Relaxed structures from a DFT study of interstitial Au in BeO (P63mc)

They can include metastable forms and reference structures, such as a clean host or a free molecule. Learned potentials proposed many of the starting structures, and made any amorphous part.

A periodic cell (AuBe52O52, charge +3), relaxed in r2SCAN with forces of up to 0.25 eV/Å left:
105
Lattice="6.7271 6.991 0 -2.6908 9.3213 0 4.0363 2.3303 8.741" pbc="T T T"
O 4.853 6.393 1.547
O -0.854 8.704 1.549
O 1.313 3.865 1.648
O 4.017 3.936 1.65
O -0.041 6.231 1.645
O 2.551 6.228 1.644
O 6.729 8.339 1.629
O 1.466 8.603 1.619
O 3.983 8.644 1.631
O 5.389 10.834 1.62
O 0.072 10.969 1.639
O 2.711 10.955 1.65
O 4.054 13.211 1.634
Au 4.005 15.388 1.795
Be 5.392 12.333 2.014
Be 0.255 7.767 2.097
Be 2.7 3.153 2.182
Be 1.293 5.416 2.185
Be 3.832 5.42 2.218
Be 2.703 7.784 2.176
Be 5.183 7.889 2.231
Be 3.998 10.149 2.181
Be 6.725 10.138 2.201
Be -1.144 10.213 2.225
Be 1.399 10.156 2.169
Be 2.648 12.482 2.195
Be 5.278 13.988 3.325
O 2.679 3.125 3.83
O 1.333 5.429 3.837
O 4.019 5.445 3.841
O -0.091 7.717 3.785
O 2.668 7.77 3.829
O 5.355 7.763 3.825
O 8.082 7.792 3.835
O 1.328 10.097 3.826
O 4.02 10.122 3.828
O 6.701 10.101 3.807
O 2.655 12.44 3.845
O 5.354 12.504 3.795
O 4.098 14.718 4.033
Be 1.341 3.875 4.371
Be 3.998 3.899 4.385
Be 2.684 6.221 4.389
Be 5.32 6.228 4.422
Be 1.385 8.582 4.383
Be 4.005 8.559 4.382
Be 6.698 8.565 4.369
Be 5.36 10.847 4.368
Be 0.014 10.918 4.384
Be 2.667 10.875 4.37
Be 3.877 13.128 4.537
Be 6.824 13.14 4.476
Be 5.387 15.683 4.525
O 4.021 3.896 6.016
O 2.678 6.222 6.022
O 5.364 6.22 6.032
O 4.02 8.548 6.002
O 1.325 8.553 6.003
O 6.701 8.556 5.99
O 9.401 8.561 6.015
O 2.677 10.884 6.014
O 5.382 10.9 5.982
O 8.055 10.888 5.998
O 6.722 13.218 6.037
O 4.018 13.193 6.08
O 5.385 15.566 6.069
Be 2.668 3.137 6.521
Be 2.683 7.771 6.541
Be 5.363 7.776 6.549
Be 1.328 10.117 6.511
Be 4.048 10.098 6.5
Be 6.722 10.107 6.535
Be 4.02 5.441 6.559
Be 8.032 7.8 6.55
Be 2.657 12.437 6.56
Be 5.381 12.429 6.579
Be 8.072 12.43 6.566
Be 4.018 14.776 6.583
Be 6.721 14.776 6.579
O 4.092 10.088 8.137
O 4.026 5.421 8.215
O 6.715 5.454 8.207
O 2.678 7.775 8.2
O 5.346 7.76 8.193
O 7.995 7.768 8.16
O 6.733 10.102 8.18
O 9.39 10.13 8.165
O 5.389 12.447 8.207
O 2.699 12.45 8.183
O 8.055 12.452 8.193
O 6.716 14.789 8.207
O 8.065 17.12 8.192
Be 9.248 8.603 8.562
Be 2.827 10.917 8.551
Be 4.026 3.865 8.669
Be 5.366 6.212 8.726
Be 4.031 8.548 8.677
Be 6.662 8.553 8.721
Be 5.432 10.9 8.696
Be 8.044 10.915 8.707
Be 4.057 13.243 8.72
Be 6.725 13.24 8.735
Be 9.408 13.186 8.689
Be 8.059 15.538 8.67
Be 5.355 15.555 8.731

A periodic cell (AuBe52O52, charge +3, net moment 2 μB), relaxed in r2SCAN with forces of up to 0.55 eV/Å left:
105
Lattice="6.7271 6.991 0 -2.6908 9.3213 0 4.0363 2.3303 8.741" pbc="T T T"
O 4.896 6.435 1.514
O -0.927 8.73 1.541
O 1.317 3.895 1.644
O 4.019 3.937 1.641
O 2.54 6.235 1.647
O 6.733 8.502 1.637
O 1.454 8.592 1.618
O 4.004 8.632 1.641
O 5.399 10.815 1.62
O 2.67 10.898 1.643
O 0.039 10.958 1.641
O 4.02 12.927 1.563
O -0.07 6.248 1.657
Au 3.959 14.982 1.88
Be 5.411 12.286 2.049
Be 0.216 7.807 2.057
Be 2.68 3.157 2.175
Be 1.293 5.426 2.183
Be 3.846 5.462 2.188
Be 2.716 7.788 2.171
Be 5.293 7.89 2.184
Be 1.354 10.131 2.169
Be 4.003 10.132 2.175
Be 6.74 10.076 2.17
Be -1.259 10.218 2.184
Be 2.595 12.4 2.192
Be 5.402 13.989 3.396
O 2.682 3.129 3.829
O 1.351 5.432 3.836
O 4.032 5.46 3.826
O -0.051 7.746 3.817
O 2.676 7.782 3.831
O 5.371 7.775 3.815
O 8.078 7.814 3.83
O 1.327 10.099 3.832
O 4.024 10.132 3.832
O 6.707 10.117 3.815
O 2.65 12.432 3.837
O 5.369 12.511 3.806
O 4.121 14.729 4.009
Be 1.342 3.874 4.369
Be 3.997 3.91 4.375
Be 2.695 6.231 4.378
Be 5.293 6.276 4.42
Be 1.392 8.585 4.384
Be 4.018 8.566 4.365
Be 6.703 8.579 4.364
Be 5.374 10.831 4.376
Be 0.013 10.925 4.375
Be 2.665 10.869 4.374
Be 3.887 13.098 4.512
Be 6.875 13.121 4.505
Be 5.416 15.737 4.517
O 4.026 3.909 6.005
O 2.681 6.228 6.009
O 5.368 6.233 6.016
O 1.329 8.568 6.02
O 4.026 8.562 5.993
O 6.705 8.568 5.994
O 9.408 8.568 6.029
O 2.67 10.887 6.031
O 5.375 10.904 5.987
O 8.06 10.897 6
O 6.725 13.219 6.042
O 4.016 13.206 6.054
O 5.379 15.572 6.053
Be 2.677 3.152 6.529
Be 2.698 7.772 6.527
Be 5.366 7.791 6.547
Be 1.324 10.127 6.496
Be 4.043 10.106 6.517
Be 6.727 10.118 6.539
Be 4.024 5.451 6.556
Be 8.033 7.815 6.557
Be 2.651 12.45 6.565
Be 5.372 12.431 6.577
Be 8.084 12.431 6.575
Be 4.01 14.785 6.582
Be 6.714 14.777 6.568
O 4.03 5.44 8.194
O 6.711 5.466 8.202
O 2.687 7.77 8.171
O 5.346 7.781 8.189
O 8.004 7.784 8.162
O 4.071 10.102 8.155
O 6.733 10.112 8.181
O 9.398 10.153 8.163
O 5.373 12.447 8.199
O 2.691 12.465 8.181
O 8.057 12.457 8.197
O 6.694 14.775 8.184
O 8.057 17.12 8.308
Be 9.236 8.649 8.627
Be 2.817 10.951 8.621
Be 8.055 15.461 8.632
Be 4.028 3.895 8.71
Be 5.36 6.231 8.726
Be 4.021 8.556 8.67
Be 6.662 8.566 8.727
Be 5.426 10.901 8.694
Be 8.051 10.92 8.721
Be 6.709 13.22 8.728
Be 9.419 13.184 8.693
Be 4.043 13.252 8.726
Be 5.35 15.567 8.722

A periodic cell (AuBe52O52, charge +1), relaxed in r2SCAN with forces of up to 0.29 eV/Å left:
105
Lattice="6.7271 6.991 0 -2.6908 9.3213 0 4.0363 2.3303 8.741" pbc="T T T"
O 5.031 6.468 1.469
O -0.938 8.799 1.458
O 4.056 12.796 1.46
O 1.353 3.914 1.634
O 4.062 3.943 1.616
O -0.028 6.237 1.617
O 2.598 6.247 1.618
O 6.749 8.545 1.623
O 1.425 8.552 1.634
O 4.024 8.636 1.63
O 2.654 10.831 1.615
O 5.436 10.826 1.632
O 0.051 10.989 1.635
Be 3.921 5.53 2.004
Be 2.677 12.331 1.999
Be 1.302 5.462 2.148
Be 0.08 7.808 2.137
Be 5.345 7.86 2.139
Be 1.336 10.096 2.147
Be 4.041 10.134 2.149
Be -1.271 10.176 2.136
Be 5.411 12.365 2.139
Au 4.091 14.803 2.055
Be 2.699 3.164 2.153
Be 2.717 7.81 2.151
Be 6.754 10.088 2.153
Be 2.735 14.036 3.454
O 2.669 3.125 3.821
O 4.097 5.435 3.81
O 1.352 5.459 3.809
O -0.013 7.79 3.813
O 2.706 7.783 3.812
O 5.38 7.809 3.826
O 8.069 7.767 3.813
O 1.344 10.125 3.812
O 4.029 10.146 3.811
O 6.734 10.111 3.811
O 5.395 12.438 3.827
O 2.691 12.524 3.809
Be 1.346 8.565 4.345
Be 4.027 8.595 4.347
Be 6.74 8.578 4.35
Be 6.743 13.229 4.349
O 3.936 14.728 4.256
Be 1.317 3.909 4.352
Be 2.652 6.26 4.354
Be -0.013 10.875 4.351
Be 2.685 10.859 4.354
Be 5.399 10.874 4.351
Be 5.412 15.571 4.416
Be 3.89 3.832 4.462
Be 5.365 6.422 4.567
Be 4.189 13.127 4.563
O 4.031 3.915 6.011
O 2.694 6.228 5.976
O 1.348 8.564 5.984
O 4.038 8.58 5.977
O 6.724 8.568 5.995
O 9.415 8.574 5.99
O 2.689 10.91 5.978
O 5.397 10.891 5.989
O 8.07 10.902 5.988
O 6.727 13.22 5.993
O 5.401 15.568 6.034
O 5.34 6.285 6.114
O 4.063 13.173 6.107
Be 2.67 3.135 6.538
Be 2.704 7.791 6.507
Be 8.066 7.796 6.529
Be 1.343 10.118 6.521
Be 4.051 10.121 6.514
Be 6.735 10.119 6.534
Be 8.073 12.452 6.531
Be 6.731 14.771 6.526
Be 4.014 5.473 6.586
Be 5.37 7.839 6.588
Be 2.686 12.444 6.564
Be 5.415 12.414 6.592
Be 4.043 14.788 6.57
O 2.722 7.769 8.127
O 4.069 10.106 8.131
O 9.419 10.157 8.141
O 6.706 14.759 8.148
O 4.037 5.458 8.198
O 6.729 5.471 8.194
O 5.376 7.806 8.201
O 8.046 7.79 8.15
O 6.746 10.124 8.175
O 5.388 12.431 8.206
O 2.688 12.484 8.157
O 8.078 12.461 8.172
O 8.077 17.111 8.155
Be 9.367 8.614 8.639
Be 8.087 15.485 8.628
Be 4.039 3.907 8.714
Be 5.38 6.245 8.723
Be 4.027 8.572 8.701
Be 6.705 8.585 8.701
Be 2.774 10.941 8.651
Be 5.399 10.883 8.727
Be 8.077 10.916 8.718
Be 4.045 13.241 8.726
Be 6.726 13.202 8.7
Be 9.428 13.22 8.722
Be 5.384 15.567 8.667

A periodic cell (AuBe52O52, charge -1), relaxed in r2SCAN with forces of up to 0.19 eV/Å left:
105
Lattice="6.7271 6.991 0 -2.6908 9.3213 0 4.0363 2.3303 8.741" pbc="T T T"
Be 0.002 1.569 -0.001
Be -0.028 6.224 0.009
Be 4.04 8.542 0.007
Be 2.634 10.843 0.03
Be 5.348 10.886 0.008
Au -1.413 8.534 1.169
O 1.315 3.898 1.631
O 4.017 3.909 1.629
O 2.662 6.191 1.638
O 5.252 6.216 1.627
O 1.462 8.465 1.592
O 4.061 8.548 1.644
O 5.336 10.897 1.644
O -0.014 11.031 1.577
O 3.926 13.114 1.634
O 0.007 6.182 1.669
O 6.706 8.619 1.66
O 2.627 10.83 1.669
Be 2.685 3.172 2.146
Be 1.33 5.414 2.186
Be 3.975 5.439 2.171
Be 2.746 7.746 2.15
Be 5.398 7.782 2.176
Be 3.982 10.103 2.173
Be 6.677 10.148 2.182
Be 2.616 12.35 2.173
Be 5.348 12.452 2.173
Be 3.767 14.622 2.207
Be 1.108 9.964 2.294
Be 1.405 1.038 2.431
Be 0.227 7.714 2.426
O -0.322 9.157 2.904
O 2.708 3.145 3.801
O 1.386 5.354 3.838
O 4.038 5.45 3.822
O 2.717 7.742 3.805
O 5.347 7.794 3.829
O 4.011 10.107 3.847
O 6.654 10.194 3.83
O 2.683 12.44 3.849
O 5.352 12.429 3.822
O 4.028 14.783 3.799
O 0.188 7.47 4.026
O 7.903 8.121 4.031
O 1.4 10.134 3.976
Be 5.516 15.621 4.174
Be 4.025 3.911 4.34
Be 4.007 8.533 4.337
Be 5.337 10.915 4.343
Be 4.056 13.243 4.34
Be 1.342 3.851 4.363
Be 2.682 6.196 4.365
Be 5.386 6.249 4.355
Be 1.376 8.47 4.398
Be 6.585 8.676 4.441
Be -0.043 10.948 4.397
Be 2.696 10.898 4.379
Be 6.757 13.041 4.447
O 4.008 3.919 5.975
O 2.671 6.207 6.022
O 5.368 6.229 6
O 1.346 8.479 5.997
O 4.004 8.518 5.976
O 9.363 8.6 5.996
O 5.371 10.889 5.983
O 8.062 10.863 6.023
O 4.054 13.243 5.97
O 5.399 15.566 5.96
O 6.631 8.584 6.073
O 2.679 10.886 6.113
O 6.71 13.124 6.081
Be 1.182 10.012 6.38
Be 4.02 5.456 6.547
Be 8.019 7.786 6.509
Be 4.111 10.041 6.465
Be 2.687 12.56 6.453
Be 6.696 14.719 6.516
Be 4.055 14.806 6.5
Be 2.68 3.124 6.553
Be 2.672 7.753 6.557
Be 5.341 7.767 6.57
Be 6.714 10.114 6.569
Be 5.357 12.418 6.568
Be 8.061 12.407 6.584
Be 2.547 10.807 7.886
O 7.845 16.963 7.932
O 4.108 10.038 8.047
O 2.673 12.548 8.034
O 6.711 5.476 8.149
O 4.002 5.462 8.193
O 2.658 7.777 8.204
O 5.343 7.76 8.203
O 8.01 7.771 8.175
O 6.746 10.102 8.192
O 9.425 10.101 8.198
O 5.329 12.406 8.2
O 8.056 12.419 8.222
O 6.667 14.704 8.185
Be 5.357 6.22 8.723
Be 6.693 8.541 8.723
Be 9.38 8.526 8.687
Be 5.388 10.852 8.722
Be 4.011 13.249 8.703
Be 5.357 15.541 8.706
Be 8.003 15.519 8.695

A periodic cell (AuBe52O52, charge -3), relaxed in r2SCAN with forces of up to 0.39 eV/Å left:
105
Lattice="6.7271 6.991 0 -2.6908 9.3213 0 4.0363 2.3303 8.741" pbc="T T T"
Be 0.035 6.197 0.001
Be 5.367 10.765 0.035
Be 1.356 13.187 0.017
Be 4.081 13.23 0.016
Be -1.752 9.007 0.202
O 5.294 9.299 0.462
Au 6.801 8.41 1.546
O 2.766 10.847 1.646
O 1.378 3.874 1.665
O 5.291 6.125 1.705
O 0.055 6.17 1.678
O 2.68 6.162 1.682
O -1.239 8.351 1.721
O 1.343 8.5 1.674
O 0.151 10.81 1.669
O 1.343 13.142 1.677
O 4.023 13.225 1.669
O 5.384 11.056 1.815
O 3.849 8.438 1.901
Be 2.688 3.026 2.188
Be 1.367 5.399 2.181
Be 3.998 5.35 2.201
Be 0.062 7.675 2.181
Be 1.464 10.045 2.175
Be 4.132 10.03 2.189
Be 2.721 12.39 2.18
Be 5.381 12.515 2.231
Be 4.044 14.764 2.199
Be 2.596 7.699 2.268
Be -1.021 9.838 2.326
Be 5.052 7.601 2.384
Be 6.679 10.331 2.393
O 2.701 3.057 3.845
O 1.367 5.427 3.838
Be 6.75 8.573 3.788
O 1.416 10.048 3.828
O 2.717 12.397 3.834
O 4.048 14.757 3.842
O 4.035 5.386 3.859
O 0.039 7.737 3.865
O 2.655 7.72 3.925
O 4.079 10.079 3.887
O 5.384 12.473 3.873
O 5.513 16.986 3.927
O 5.305 7.691 3.953
O 6.734 10.23 3.987
Be 4.055 3.836 4.357
Be 1.366 3.898 4.397
Be 2.697 6.19 4.39
Be 5.415 6.183 4.404
Be 1.358 8.511 4.425
Be 4.027 8.53 4.444
Be 0.063 10.803 4.373
Be 2.736 10.825 4.371
Be 4.056 13.217 4.365
Be 6.734 13.204 4.375
Be 5.412 15.49 4.43
Be 5.373 10.903 4.451
O 4.06 3.842 5.988
O 2.715 6.204 5.993
O 5.457 6.203 5.987
O 2.713 10.812 5.981
O 8.081 10.9 5.976
O 4.079 13.22 5.965
O 6.709 13.228 5.97
O 6.777 17.774 5.951
O 1.368 8.519 6.066
O 4.049 8.514 6.063
O 6.767 8.551 6.135
O 5.383 10.893 6.065
O 5.402 15.503 6.058
Be 2.644 3.008 6.374
Be 4.105 5.468 6.46
Be 2.787 12.365 6.484
Be 8.051 12.46 6.487
Be 2.722 7.738 6.611
Be 5.451 7.778 6.566
Be 8.07 7.762 6.562
Be 1.385 10.085 6.59
Be 4.059 10.076 6.648
Be 6.745 10.072 6.571
Be 5.398 12.427 6.579
Be 4.062 14.734 6.574
Be 6.745 14.753 6.59
O 9.226 9.854 7.871
O 4.207 5.53 7.985
O 3.016 12.297 7.966
O 7.897 12.583 7.996
O 6.781 5.397 8.22
O 5.433 7.73 8.232
O 8.066 7.708 8.243
O 2.708 7.75 8.24
O 4.183 9.98 8.198
O 6.756 10.111 8.245
O 5.441 12.425 8.216
O 6.734 14.798 8.231
O 8.075 17.098 8.223
Be 3.64 3.955 8.265
Be 8.114 10.927 8.636
Be 5.424 6.181 8.709
Be 6.748 8.542 8.736
Be 9.416 8.546 8.723
Be 5.382 10.831 8.734
Be 4.086 13.14 8.709
Be 6.726 13.235 8.717

A periodic cell (AuBe52O52, charge -2, net moment 1 μB), relaxed in r2SCAN with forces of up to 0.48 eV/Å left:
105
Lattice="6.7271 6.991 0 -2.6908 9.3213 0 4.0363 2.3303 8.741" pbc="T T T"
Be 0.02 6.174 0.007
Be 1.369 8.525 0.003
Be -0.042 10.825 0.004
Be 5.37 10.764 0.003
Be 1.342 13.18 0.013
Be 4.056 13.172 0.017
O 5.383 9.301 0.394
Au 6.819 8.485 1.617
O 4.039 3.844 1.671
O 1.371 3.912 1.671
O 0.037 6.193 1.673
O 2.694 6.183 1.676
O 5.335 6.168 1.666
O -1.26 8.41 1.664
O 1.334 8.507 1.668
O 0.172 10.826 1.685
O 2.756 10.857 1.652
O 4.019 13.232 1.668
O 3.857 8.469 1.823
O 5.366 11.06 1.81
Be 2.695 3.049 2.193
Be 1.375 5.433 2.188
Be 4.022 5.377 2.187
Be 0.043 7.698 2.196
Be 2.609 7.719 2.249
Be 1.467 10.059 2.188
Be 4.113 10.061 2.203
Be 2.714 12.399 2.185
Be 5.36 12.521 2.239
Be 4.042 14.778 2.185
Be -1.012 9.889 2.338
Be 5.071 7.646 2.377
Be 6.68 10.425 2.391
O 2.697 3.061 3.847
O 1.361 5.428 3.84
O 4.037 5.393 3.843
O 1.412 10.049 3.838
O 2.708 12.4 3.84
O 4.051 14.756 3.83
O 0.027 7.731 3.853
O 2.654 7.729 3.9
Be 6.743 8.527 3.917
O 4.069 10.077 3.893
O 5.376 12.468 3.884
O 5.523 16.973 3.942
O 5.274 7.685 3.958
O 6.741 10.219 3.972
Be 4.046 3.845 4.355
Be 1.376 3.89 4.416
Be 2.69 6.194 4.381
Be 5.407 6.176 4.393
Be 1.35 8.509 4.415
Be 4.008 8.527 4.445
Be 0.063 10.809 4.387
Be 2.726 10.834 4.373
Be 5.372 10.896 4.446
Be 4.043 13.213 4.376
Be 6.731 13.195 4.385
Be 5.41 15.478 4.433
O 4.052 3.857 5.989
O 2.7 6.204 5.988
O 5.464 6.21 5.972
O 2.708 10.819 5.999
O 8.095 10.874 6.011
O 4.049 13.199 5.995
O 6.7 13.208 5.984
O 6.773 17.773 5.967
O 1.356 8.506 6.055
O 4.039 8.52 6.073
O 6.765 8.544 6.076
O 5.378 10.874 6.072
O 5.395 15.488 6.056
Be 2.67 3 6.441
Be 4.1 5.491 6.438
Be 8.068 7.747 6.543
Be 5.449 7.775 6.547
Be 2.735 12.376 6.492
Be 8.044 12.439 6.517
Be 2.705 7.727 6.603
Be 1.367 10.059 6.574
Be 4.052 10.07 6.592
Be 6.758 10.066 6.567
Be 5.382 12.422 6.579
Be 4.052 14.73 6.578
Be 6.732 14.735 6.588
O 4.232 5.593 7.949
O 9.384 9.817 7.951
O 2.797 12.323 8.042
O 7.865 12.557 8.035
O 6.757 5.402 8.226
O 2.701 7.743 8.235
O 8.066 7.705 8.223
O 5.428 7.785 8.221
O 4.066 10.054 8.22
O 6.75 10.101 8.23
O 5.358 12.415 8.218
O 6.714 14.778 8.229
O 8.109 17.032 8.22
Be 3.829 3.987 8.258
Be 5.422 6.214 8.709
Be 9.427 8.478 8.705
Be 6.758 8.552 8.738
Be 2.713 10.867 8.731
Be 8.144 10.925 8.734
Be 6.682 13.221 8.725

A periodic cell (AuBe52O52, net moment 1 μB), relaxed in r2SCAN with forces of up to 0.52 eV/Å left:
105
Lattice="6.7271 6.991 0 -2.6908 9.3213 0 4.0363 2.3303 8.741" pbc="T T T"
O 4.976 6.498 1.406
O -0.895 8.818 1.42
O 4.055 12.743 1.399
O 1.35 3.91 1.629
O 4.04 3.932 1.59
O -0.021 6.231 1.613
O 2.597 6.236 1.629
O 1.431 8.545 1.641
O 6.748 8.553 1.618
O 4.022 8.651 1.637
O 2.642 10.838 1.628
O 5.442 10.825 1.64
O 0.045 10.99 1.633
Be 3.956 5.519 2.001
Be 2.688 12.37 1.996
Be 2.702 3.165 2.143
Be 1.303 5.457 2.146
Be 0.066 7.8 2.14
Be 5.352 7.829 2.131
Be 1.334 10.099 2.146
Be -1.284 10.162 2.134
Be 5.385 12.392 2.131
Au 4.13 14.83 2.107
Be 2.724 7.803 2.153
Be 4.038 10.145 2.151
Be 6.752 10.089 2.151
Be 2.803 14.074 3.463
O 2.677 3.13 3.819
O 4.097 5.434 3.82
O 1.351 5.456 3.81
O -0.001 7.787 3.819
O 2.709 7.781 3.815
O 5.375 7.812 3.834
O 8.076 7.777 3.817
O 1.344 10.125 3.813
O 6.738 10.109 3.813
O 4.029 10.151 3.816
O 5.394 12.431 3.837
O 2.69 12.525 3.821
Be 1.324 3.907 4.347
Be 2.663 6.25 4.346
Be 1.345 8.564 4.343
Be 4.029 8.598 4.343
Be 6.74 8.573 4.345
Be -0.01 10.879 4.347
Be 2.683 10.874 4.348
Be 6.74 13.226 4.347
Be 3.914 3.847 4.443
Be 5.404 10.875 4.351
O 3.91 14.714 4.422
Be 5.378 15.551 4.389
Be 5.358 6.421 4.586
Be 4.185 13.122 4.581
O 4.036 3.92 6.005
O 2.684 6.227 5.974
O 1.352 8.562 5.98
O 4.036 8.587 5.974
O 6.723 8.567 5.993
O 9.417 8.58 5.985
O 2.686 10.903 5.977
O 5.405 10.881 5.994
O 8.07 10.903 5.986
O 6.726 13.215 5.994
O 5.418 15.577 6.033
O 5.302 6.313 6.141
O 4.07 13.127 6.134
Be 2.677 3.14 6.53
Be 2.705 7.791 6.503
Be 8.069 7.791 6.522
Be 1.341 10.116 6.518
Be 4.05 10.12 6.511
Be 6.741 10.113 6.537
Be 8.07 12.454 6.534
Be 4.036 14.783 6.52
Be 6.727 14.774 6.521
Be 4.004 5.478 6.593
Be 5.366 7.848 6.598
Be 2.683 12.437 6.566
Be 5.42 12.403 6.603
O 2.732 7.77 8.111
O 8.039 7.783 8.132
O 4.072 10.103 8.124
O 9.421 10.167 8.125
O 6.695 14.754 8.131
O 8.074 17.11 8.141
O 4.029 5.46 8.204
O 6.719 5.465 8.174
O 5.38 7.813 8.208
O 6.75 10.121 8.18
O 5.392 12.425 8.217
O 2.678 12.483 8.154
O 8.075 12.464 8.177
Be 9.362 8.613 8.638
Be 2.767 10.936 8.645
Be 8.082 15.484 8.63
Be 4.034 3.907 8.714
Be 5.381 6.243 8.715
Be 4.027 8.571 8.703
Be 6.717 8.579 8.715
Be 5.4 10.879 8.738
Be 8.082 10.914 8.728
Be 4.04 13.241 8.723
Be 6.726 13.212 8.717
Be 9.424 13.23 8.734
Be 5.374 15.561 8.654

A periodic cell (AuBe52O52, charge +2, net moment 1 μB), relaxed in r2SCAN with forces of up to 0.31 eV/Å left:
105
Lattice="6.7271 6.991 0 -2.6908 9.3213 0 4.0363 2.3303 8.741" pbc="T T T"
O -0.935 8.903 1.507
O 3.957 12.731 1.502
O 1.342 3.927 1.637
O 4.067 3.944 1.635
O -0.054 6.251 1.623
O 2.619 6.253 1.614
O 5.191 6.342 1.562
O 1.425 8.55 1.631
O 4.05 8.572 1.632
O 6.754 8.553 1.633
O 2.646 10.782 1.613
O 5.418 10.811 1.629
O 0.062 11.018 1.639
Au 4.397 14.586 1.898
Be 3.918 5.524 2.009
Be 2.591 12.255 2.055
Be 2.687 3.186 2.169
Be 1.313 5.462 2.161
Be 0.139 7.833 2.175
Be 2.726 7.804 2.161
Be 5.384 7.825 2.165
Be 1.325 10.091 2.157
Be 4.037 10.086 2.152
Be 6.747 10.092 2.164
Be -1.269 10.272 2.181
Be 5.408 12.292 2.17
Be 2.736 14.07 3.362
O 2.669 3.138 3.827
O 4.1 5.442 3.794
O 1.349 5.47 3.808
O -0.013 7.801 3.814
O 2.699 7.788 3.816
O 5.382 7.819 3.833
O 8.067 7.794 3.824
O 1.341 10.132 3.817
O 4.023 10.142 3.81
O 6.729 10.122 3.817
O 5.384 12.436 3.819
O 2.683 12.546 3.787
O 3.927 14.75 4.123
Be 1.317 3.915 4.361
Be 2.648 6.267 4.358
Be 1.349 8.576 4.359
Be 4.025 8.594 4.354
Be 6.734 8.592 4.367
Be -0.011 10.892 4.366
Be 2.684 10.854 4.362
Be 5.391 10.87 4.363
Be 6.739 13.23 4.352
Be 5.4 15.594 4.403
Be 3.898 3.854 4.459
Be 5.362 6.423 4.544
Be 4.167 13.147 4.534
O 4.025 3.92 6.012
O 2.692 6.232 5.977
O 1.342 8.566 5.995
O 4.032 8.583 5.988
O 6.72 8.575 6.006
O 9.412 8.577 6.003
O 2.688 10.919 5.983
O 5.387 10.898 5.993
O 8.068 10.904 5.995
O 6.722 13.222 5.986
O 5.381 15.572 6.014
O 5.348 6.28 6.091
O 4.054 13.203 6.074
Be 2.668 3.136 6.549
Be 2.701 7.789 6.508
Be 8.061 7.802 6.534
Be 1.34 10.125 6.506
Be 4.048 10.125 6.515
Be 6.731 10.127 6.536
Be 8.069 12.45 6.53
Be 2.683 12.466 6.548
Be 6.712 14.769 6.51
Be 4.015 5.475 6.58
Be 5.369 7.838 6.583
Be 5.403 12.426 6.577
Be 4.035 14.799 6.57
O 2.7 7.767 8.144
O 4.055 10.121 8.149
O 2.692 12.503 8.149
O 6.687 14.75 8.138
O 4.034 5.461 8.198
O 6.726 5.487 8.195
O 5.363 7.813 8.204
O 8.053 7.797 8.172
O 6.738 10.127 8.177
O 9.42 10.138 8.17
O 5.374 12.436 8.197
O 8.072 12.451 8.175
O 8.075 17.113 8.164
Be 2.791 10.99 8.608
Be 8.051 15.443 8.579
Be 4.038 3.914 8.719
Be 5.373 6.252 8.722
Be 4.016 8.575 8.693
Be 6.699 8.589 8.692
Be 9.38 8.6 8.66
Be 5.404 10.89 8.716
Be 8.077 10.903 8.717
Be 6.715 13.183 8.694
Be 9.422 13.203 8.713
Be 4.049 13.266 8.723
Be 5.378 15.57 8.672

A periodic cell (AuBe52O52, charge +4, net moment 1 μB), relaxed in r2SCAN with forces of up to 0.33 eV/Å left:
105
Lattice="6.7271 6.991 0 -2.6908 9.3213 0 4.0363 2.3303 8.741" pbc="T T T"
Be 1.354 3.897 0.022
Be -0.002 6.201 0.024
Be 2.682 6.231 0.013
Be 1.345 8.55 0.029
Be 3.986 8.581 0.024
Be 2.688 10.876 0.034
Be 5.359 10.891 0.019
Be 1.348 13.2 0.026
Be 0.05 10.898 0.069
Be 4.028 13.148 0.078
Au 6.722 6.983 0.675
O 1.348 3.872 1.663
O 4.04 3.89 1.682
O 0.007 6.215 1.657
O 2.712 6.213 1.652
O 1.351 8.543 1.687
O 4.069 8.534 1.673
O -0.003 10.853 1.734
O 2.687 10.869 1.714
O 5.39 10.869 1.656
O 4.039 13.213 1.713
O 5.447 6.232 1.978
O 6.747 8.482 1.959
O -1.32 8.528 2.056
Be 2.688 3.123 2.197
Be 1.351 5.443 2.183
Be 3.987 5.417 2.203
Be 0.068 7.711 2.23
Be 2.702 7.758 2.189
Be 1.362 10.078 2.185
Be 4.057 10.099 2.195
Be 6.731 10.165 2.197
Be 2.69 12.429 2.204
Be 5.407 12.419 2.208
Be 5.271 7.834 2.454
Be -1.229 10.117 2.475
Be 4.077 14.622 2.473
O 1.347 5.449 3.827
O 2.701 7.765 3.833
O 6.729 10.1 3.837
O 2.697 3.123 3.889
O 4.039 5.446 3.869
O 0.016 7.737 3.885
O 4.052 10.09 3.859
O 2.696 12.431 3.906
O 5.392 12.42 3.853
O 5.355 7.787 3.99
O 8.091 7.784 4.028
O 1.35 10.105 4.026
O 4.04 14.717 4.014
Be 1.307 3.93 4.338
Be 4.04 3.923 4.311
Be 2.764 10.885 4.261
Be 2.672 6.223 4.364
Be 5.389 6.218 4.445
Be 1.354 8.428 4.358
Be 4.005 8.537 4.43
Be 6.698 8.583 4.443
Be -0.04 10.928 4.373
Be 5.406 10.883 4.369
Be 4.091 13.18 4.429
Be 6.731 13.183 4.403
Be 5.407 15.491 4.455
Be 1.348 10.039 5.874
O 2.66 6.252 6.015
O 1.331 8.513 6.018
O 5.413 10.886 6.018
O 8.028 10.921 5.978
O 4.037 3.934 6.091
O 5.405 6.236 6.067
O 4.016 8.523 6.051
O 6.688 8.578 6.062
O 9.402 8.551 6.099
O 2.72 10.858 6.102
O 4.062 13.188 6.062
O 6.717 13.209 6.057
O 5.376 15.495 6.074
Be 2.594 3.187 6.323
Be 2.743 12.463 6.31
Be 4.023 5.662 6.494
Be 7.875 7.66 6.502
Be 4.228 10.001 6.498
Be 2.663 7.782 6.597
Be 5.37 7.777 6.605
Be 6.731 10.127 6.585
Be 5.411 12.424 6.6
Be 8.047 12.464 6.572
Be 4.037 14.736 6.608
Be 6.72 14.737 6.606
Be 9.317 8.461 7.749
Be 3.989 4.044 7.791
Be 2.768 10.733 7.751
O 9.334 10.154 7.997
O 4.021 5.507 8.149
O 8.033 7.745 8.146
O 4.075 10.076 8.149
O 2.68 12.438 8.102
O 2.669 7.79 8.236
O 5.381 7.771 8.235
O 6.726 10.116 8.23
O 8.062 12.438 8.23
O 8.056 17.084 8.174
O 6.719 5.415 8.254
O 5.369 12.428 8.255
O 6.73 14.765 8.256
